Computed values

ZnB2O4 (C2) by HSE → computed least direct gap 6.04 eV
strontium gallium telluride (SrGa2Te4) (I422) by HSE → computed least direct gap 1.35 eV, density 5.25 g/cm³, energy above competing phases 14 meV/atom [experiment: SrGa2Te4 (I4/mcm): band gap 0.93 eV (powder, 295 K, diffuse reflectance)]
lead hafnium fluoride (PbHfF6) (R-3) by HSE → computed least direct gap 7.12 eV
K3Nb3O6(BO3)2 (P31m) by HSE → computed least direct gap 3.96 eV
As3SbTe6 (P3m1) by HSE → computed least direct gap 0.49 eV
nitryl chloride (NO2Cl) (P-42_1m) by optB86b-vdW → computed least direct gap 3.33 eV
AsB2Ca3H9 (C2), NSP calculation by r²SCAN → computed least direct gap 1.93 eV
cadmium phosphorus triselenide (Cd2P2Se6) (R-3) by HSE → computed least direct gap 2.32 eV
GaOSbSr (R3m) by r²SCAN → computed least direct gap 1.44 eV
cubic double perovskite BiF6NaRb2 by HSE → computed least direct gap 6.50 eV
B2LiNa5P4 (P-1) by HSE → computed least direct gap 2.87 eV
BaH2Si (Pnma) by HSE → computed least direct gap 0.46 eV
strontium tin fluoride (SrSnF4) (P4/nmm) by r2SCAN+rVV10 → computed least direct gap 3.96 eV
Ga2K2O7Sb2 (P-3) by HSE → computed least direct gap 4.65 eV
lithium magnesium technetium nitride (LiMg2TcN4) (I-42m) by r²SCAN → computed least direct gap 2.56 eV
wurtzite indium phosphide (P6_3mc) by HSE → computed least direct gap 1.35 eV [experiment: InP (P63mc): band gap 1.42 eV (nanostructure, 300 K, photoluminescence)]
Tl2TeS3 (Pnma) by r2SCAN+rVV10 → computed least direct gap 0.88 eV [experiment: smallest direct gap 1.61 eV (UV/Vis/NIR absorption)]
silver zinc fluoride (AgZnF3) (R-3c) by HSE → computed least direct gap 3.95 eV, density 5.97 g/cm³, energy above competing phases -3 meV/atom
LiCaRhH6 (F-43m) by HSE → computed least direct gap 4.77 eV
As2O (Pmn2_1) by HSE → computed least direct gap 1.64 eV
copper barium tin selenide (BaCu2SnSe4) (Ama2) by HSE → computed least direct gap 1.57 eV [experiment: band gap 1.72 eV (powder)]
rubidium beryllium oxide (Rb2Be2O3) (C2/c) by HSE → computed least direct gap 4.62 eV
strontium gallium tin oxide (SrGa2SnO6) (C2/m) by HSE → computed least direct gap 5.08 eV, density 5.26 g/cm³, energy above competing phases 65 meV/atom
BLi4N5 (C2/m) by HSE → computed least direct gap 4.12 eV, density 1.68 g/cm³